Calculated properties

compound  symmetry  experiment  functional  remark  V/N [A^3/atom]
W2Se3S  Cm  -  SevenNet-0+D3(BJ) (machine-learned potential)  -  20
β-gallium oxide  C2/m  volume 10.44 Å³/atom (273 K, diffraction)  SevenNet-0 (machine-learned potential)  -  11
YTaW4  F-43m  -  PBEsol  -  18
Sn2SiGe3  Cmc21  -  r²SCAN  -  26
CaMgS2  R-3m  -  MACE-MPA-0 (machine-learned potential)  -  20
TaAsP  C2/m  -  MACE-MPA-0 (machine-learned potential)  -  17
Al5GaP2As3Sb  Cm  -  PBEsol  -  23
niobium phosphide (NbP)  I41md  -  PET-OMat-S (machine-learned potential)  -  16
CsErSe3S  Aem2  -  MACE-MPA-0 (machine-learned potential)  not the ground state  29
Si3Ge2Sn  P3m1  -  r²SCAN  -  23
Nb2W3Mo2  C2/m  -  LDA  -  16
Bi2Sb2SeSTe4  Cm  -  MACE-MPA-0+D3(BJ) (machine-learned potential)  -  30